First-principles data

PET-OMat-S (machine-learned potential) run on tetragonal Ag2HgGeTe4 (I-42m, tetragonal) (remark: without LO-TO splitting) finished: highest-frequency Γ mode without LO–TO splitting = 203 cm-1
PET-OMAD-S (machine-learned potential) run on D022-TiGa3 (remark: without LO-TO splitting) finished: highest-frequency Γ mode without LO–TO splitting = 266 cm-1
Tersoff (force field) run on trigonal Si5C (P3m1, trigonal) (remark: without LO-TO splitting) finished: highest-frequency Γ mode without LO–TO splitting = 837 cm-1
LDA run on rhombohedral Sb3Se2 (R-3m, rhombohedral), biaxially strained by -3.6% in the (0001) plane, cell otherwise fixed (remark: without LO-TO splitting) finished: highest-frequency Γ mode without LO–TO splitting = 190 cm-1
HSE03 run on Pt2Cd3 (P-3m1) (remark: without LO-TO splitting) finished: highest-frequency Γ mode without LO–TO splitting = 173 cm-1
r²SCAN run on tetragonal K2NaTaO8 (I-42m, tetragonal) (remark: without LO-TO splitting) finished: highest-frequency Γ mode without LO–TO splitting = 891 cm-1
LDA run on trigonal AlSiTe3 (P-31m, trigonal) (remark: without LO-TO splitting) finished: highest-frequency Γ mode without LO–TO splitting = 510 cm-1
HSE06 run on tetragonal KCuI2 (I-42d, tetragonal) (remark: without LO-TO splitting) finished: highest-frequency Γ mode without LO–TO splitting = 138 cm-1
HSE06 run on tetragonal Hg2OTe (I-42d, tetragonal) (remark: without LO-TO splitting) finished: highest-frequency Γ mode without LO–TO splitting = 346 cm-1
r²SCAN run on orthorhombic CsRbAu2O4 (Amm2, orthorhombic), 2 GPa (remark: without LO-TO splitting) finished: highest-frequency Γ mode without LO–TO splitting = 617 cm-1
PBEsol run on CsNaMg2Sb2 (P-3m1), on the lattice of CsNaCd2Sb2 (remark: without LO-TO splitting) finished: highest-frequency Γ mode without LO–TO splitting = 263 cm-1
PBEsol run on wurtzite ZnO (P63mc), +4.5% shear strain between [1-100] and [11-20] (remark: without LO-TO splitting) finished: highest-frequency Γ mode without LO–TO splitting = 530 cm-1; vs lab value: ZnO (P63mc): highest zone-centre phonon 552 cm⁻¹ (the silent B1 mode, at 10 K, by inelastic neutron scattering, on a single crystal)